* orthorhombic Sn3SSe2 (Immm): PET-OMat-S (machine-learned potential) compression modulus 50 GPa
* trigonal TaSiC2 (P3m1): PET-OMat-S (machine-learned potential) C44 50.13 GPa, polycrystalline Poisson's ratio ν (Hill average) 0.309, polycrystalline longitudinal sound velocity 6.267 km s⁻¹, speed of sound (shear waves, polycrystal) 3.295 km s⁻¹, θ_D from elastic constants 474.2 K
* monoclinic B6N5P (Cm): PBE+D3 heat of formation -0.88 eV atom⁻¹
* Ta3CN2 (P-3m1): PBEsol average volume per atom 10.9 A^3/atom
* monoclinic Ir2Al9 (P21/c), uniaxial strain ∥ [001]: -3.6%: PBE d_max from Ir to its first coordination shell 2.602 Å, ⟨ε_⊥⟩ 0.734 %
* orthorhombic GeSiCSn (Pmm2): revPBE density of states within about 0.2 eV of the Fermi energy 0.256 states/eV per atom, average Fermi velocity 8.631 10⁵ m/s
* orthorhombic In2GaP2Sb (Imm2): PET-OMat-S (machine-learned potential) lowest zone-centre optic mode frequency (negative when imaginary) 60.36 cm-1
* W3MoS2Se6 (P3m1), +2.4% uniaxial strain along [11-20], other dimensions held: PBE+D3(BJ) average distance from each atom to its closest neighbor 2.489 Å, distance from molybdenum to the closest atom in its first coordination shell 2.517 Å, d_max from Mo to its first coordination shell 2.533 Å
* trigonal AlB3N2P2 (P3m1): PBE+D3(BJ) average volume per atom 10.6 A^3/atom
* TaC (P63/mmc): MACE-MPA-0 (machine-learned potential) C44 110.8 GPa
* ilmenite-type CoSnO3, cell parameters taken from MnSnO3: r2SCAN maximum site-projected spin moment 2.705 μB
* Ti2NCl (P-6m2): PET-OMAD-S (machine-learned potential) compression modulus 141 GPa
* orthorhombic ordered MoSe1.5Te0.5 (Imm2), under biaxial strain of +3% in the (010) plane, other dimensions fixed: LDA (remark: doubtful: the gap is so narrow that the bands may be inverted) CBM effective mass 0.66 mₑ
* tetragonal BAlAs2 (P-4m2): GW (G0W0@PBE) theoretical minimum vertical band gap 1.379 eV
* InBP2 (P3m1): PBEsol density of states within about 0.2 eV of the Fermi energy 0.142 states/eV per atom
* tetragonal YMgBiSb (P4/nmm): PET-OMat-S (machine-learned potential) lowest zone-centre optic mode frequency (negative when imaginary) 48.89 cm-1
* tetragonal ordered Zr0.6Ti0.4O2 (I4/mmm), under 4.5 GPa pressure: PBE average volume per atom 10.3 A^3/atom
* tetragonal GaAlO3 (I4/mcm): r2SCAN theoretical minimum vertical band gap 1.150 eV [experiment: GaAlO3 (alloy, R-3c): band gap 6.45 eV (film, XPS energy-loss onset)]
* tetragonal Cs2SnBrClI4 (I4mm): PBE CBM effective mass 0.38 mₑ
* tetragonal NbP (I41md): PBEsol lattice parameter along the a axis 3.317 Å, c lattice constant 11.30 Å, calculated density 6.616 g/cm³, average distance from each atom to its closest neighbor 2.518 Å, distance from phosphorus to the closest atom in its first coordination shell 2.518 Å, d_max from P to its first coordination shell 2.524 Å [experiment: a = 3.331, c = 11.365 Å, density 6.48 g/cm³ (β)]
* rhombohedral ordered Zn0.5Cd0.5CO3 (R-3): MS2 (remark: doubtful: it includes the strain energy of another functional's geometry) heat of formation -1.36 eV atom⁻¹
* Ba2AuGaO4 (P4/mmm): PBE average volume per atom 17.3 A^3/atom
* rhombohedral Cu2O (R-3m), uniaxial strain ∥ [1-100]: +2.4%: HSE06 theoretical band gap 2.65 eV [experiment: unstrained Cu2O (phase not stated): band gap 2.17 eV (cubic)]
* cubic Y4PSe3 (Pm-3m): PBE average volume per atom 23.7 A^3/atom